First-principles data

compound & space group & system & theory & remark & result & expt. \\
\hline
SiO2 & Fd-3m & +2.4% uniaxial strain along [001] & r²SCAN & - & mass density 1.959 g cm⁻³; average nearest-neighbor distance 1.605 Å; minimum first-shell coordination distance d_min of Si 1.605 Å; maximum distance from Si to its first-shell neighbors 1.605 Å; strain averaged over the two transverse directions -0.970 % & unstrained SiO2 (β-cristobalite, Fd-3m): density = 2.2 g/cm³ (high-temperature form) \\
Cu2NCl & C2 & - & PET-MAD-S 1.6 (machine-learned potential) & without LO-TO splitting & highest Γ-point phonon frequency 584 cm-1 & - \\
Sr2CaCl6 & I4/mmm & - & PBE & - & mass density 2.638 g cm⁻³; average nearest-neighbor distance 2.814 Å; lattice parameter along the a axis 5.457 Å; cell length c 18.09 Å; ⟨dNN⟩ (Sr site, 4-fold coordination) 2.971 Å & - \\
zincblende boron phosphide & F-43m & biaxial ε∥ = +3%, (001) plane & LDA & - & elastic strain energy 24.24 meV per atom; half-trace of the in-plane stress tensor (compression negative) 10.92 GPa & - \\
Sn2GeTe3 & P-3m1 & biaxial ε∥ = +1%, (0001) plane & MACE-MPA-0 (machine-learned potential) & - & average volume per atom 31.0 A^3/atom & - \\
HfTaN2 & P-6m2 & at 6 GPa & PBEsol & - & average volume per atom 10.7 A^3/atom & - \\
CdZnTe2 & P-4m2 & - & PBEsol & - & average volume per atom 31.0 A^3/atom & - \\
PbGe & P63mc & - & PBEsol & - & average volume per atom 31.4 A^3/atom & - \\
SrLaZnTaO6 & F-43m & - & PBE & - & enthalpy of formation -2.74 eV/atom & - \\
SbI2 & - & sheet & LDA & - & DOS near EF (about ±0.2 eV) 0.434 states/eV per atom & - \\
TiMoAl & F-43m & - & WC & - & enthalpy of formation 0.56 eV/atom & - \\
In2NP & R3m & +1% biaxial strain in the (0001) plane & WC & - & elastic strain energy 1.975 meV per atom; half-trace of the in-plane stress tensor (compression negative) 1.507 GPa & - \\
H2MnFeO4 & Pmc21 & at 2 GPa & r²SCAN & - & net spin moment 0.12 Bohr magnetons per atom & - \\
2H-ScCuO2 & - & biaxially strained by +2.4% in the (10-10) plane, cell otherwise fixed & PET-OMat-S+D3(BJ) (machine-learned potential) & - & lowest zone-centre optic mode frequency (negative when imaginary) 54.63 cm-1 & - \\
hexagonal lanthanum oxysulfide & - & uniaxial [0001] strain of -1.2% & MACE-MPA-0 (machine-learned potential) & - & elastic strain energy 1.104 meV per atom; uniaxial stress (tension positive) -1.468 GPa & - \\
SrCaTi2O6 & I-42m & +1.6% biaxial strain in the (001) plane & MACE-MPA-0 (machine-learned potential) & - & average volume per atom 12.1 A^3/atom & - \\
strontium hexaboride & Pm-3m & keeping the LaB6 lattice & r²SCAN & doubtful: differences from other cells or methods may come from unequal k-meshes, smearings or other settings; without LO-TO splitting & highest Γ-point phonon frequency 1261 cm-1 & - \\
GeSe & - & sheet & HSE06 & - & E_vac − E_VBM 4.43 eV & - \\
antifluorite potassium hexabromorhenate & - & - & PBE & not the ground state & average volume per atom 33.5 A^3/atom & volume = 31.65 Å³/atom (diffraction) \\
YScIn2N4 & C2 & - & PBE & - & enthalpy of formation -0.72 eV/atom & - \\
A15 V3Ir & - & - & PBE & - & average volume per atom 13.7 A^3/atom & volume = 13.70 Å³/atom (diffraction) \\
Al6PAs3Sb2 & P3m1 & - & PBE & - & me* 0.14 m_e & - \\
HfSnSe2S2 & - & isolated sheet, uniaxial strain εyy = -0.8%, y in-plane and ⊥ shortest lattice vector & PBE & - & lattice parameter along the a axis 3.725 Å; lattice parameter b 6.556 Å; average nearest-neighbor distance 2.587 Å; thickness excluding van der Waals radii 3.100 Å; minimum first-shell coordination distance d_min of Hf 2.503 Å; maximum distance from Hf to its first-shell neighbors 2.768 Å & - \\
AlWRu & I4mm & P = 16 GPa & r²SCAN & - & theoretical energy gap 0.00 eV & - \\